First-principles data

Formula  Symmetry  Case  Theory  Remark  Result  observed
(0 0 1)-oriented LaAsO3 surface  P21/m, #11  film thickness 6.1 Å  PET-OMat-S (machine-learned potential)  -  surface energy 0.37 J/m²  -
SnHfS3  Pnma, #62  -  DFT-PBEsol  -  lattice constant a 9.122 Å; lattice constant b 3.667 Å; lattice constant c 13.69 Å; density 5.707 g/cm³; mean distance to the nearest neighbour 2.537 Å; shortest distance between two atoms 2.505 Å  a = 9.139, b = 3.694, c = 13.875 Å (diffraction, on the paper's own axes), density 5.578 g/cm³ (orthorhombic, calculated from X-ray cell)
InGa2Sb3  I-4m2, #119  -  DFT-PBEsol  -  bulk modulus 48 GPa  -
Hf2Zr3CN4  R-3m  Ta substituting for Zr (site 1 of 2), 16.7% Ta  DFT (r2SCAN)  -  density of states within about 0.4 eV of the Fermi level 0.290 states/eV per atom  -
InGa5Se4S2  Cm, #8  -  DFT (LDA)  -  calculated band gap 0.72 eV  -
Ni2GeSi  P21  -  DFT (r2SCAN)  -  volume 12.0 Å³ per atom  -
Pb2SO  -  atomically thin sheet  LAK  doubtful: it includes the strain energy of another functional's geometry  energy of mixing from PbO and PbS as such sheets 306.8 meV/atom  -
HfPdSi  Pnma  (001) surface, 11.3 Å film  DFT-PBEsol  -  surface energy 2.62 J/m²  -
GeSi2N4  P21/m  C substituting for N (site 3 of 4), 1 in 16  HSE06@PBE  -  calculated widest gap near the Fermi level 2.742 eV; calculated gap between filled and empty levels 1.948 eV; net spin moment of the cell 1 μB; largest spin moment on one atom 0.237 μB  -
In3As2Sb  P3m1  (11-20) surface, 6.6 Å film  PBE+D3  -  electron affinity 4.37 eV  -
NbMoS4  -  atomically thin sheet, biaxial strain ε_∥ = -1%  rSCAN  doubtful  density of states within about 0.4 eV of the Fermi level 0.445 states/eV per atom  -
(11-20)-oriented LiScS2 surface  R-3m, #166  film thickness 7.4 Å  DFT-PBEsol  -  ionization energy 5.52 eV  -
Bi2Sb2Se3TeS2  Cm  -  PET-MAD-S 1.6+D3(BJ) (machine-learned potential)  -  shear modulus (Hill average) 18.40 GPa; Young's modulus (Hill average) 46.62 GPa; highest zone-centre vibration of the computed cell 241.4 cm⁻¹; energy of mixing from Bi2Sb2Se3Te3 and Bi2Sb2Se3S3 in the Cm structure 33.94 meV/atom  -
(0 0 1)-oriented ordered Si0.5Ge0.5 surface  Pmma, #51  22.0 Å thick hydrogen-passivated film  DFT (LDA)  -  ionization energy 4.61 eV  -
MoSiC2  P63mc, #186  -  DFT (r2SCAN)  -  density of states within about 0.2 eV of the Fermi level 0.309 states/eV per atom  -
Li3Al2GaO6  C2/m, #12  neutral Ga on the Al site, 48-atom cell, μ_i = μ_i(pure element)  TPSS  doubtful: it includes the strain energy of another functional's geometry  formation energy 3.23 eV  -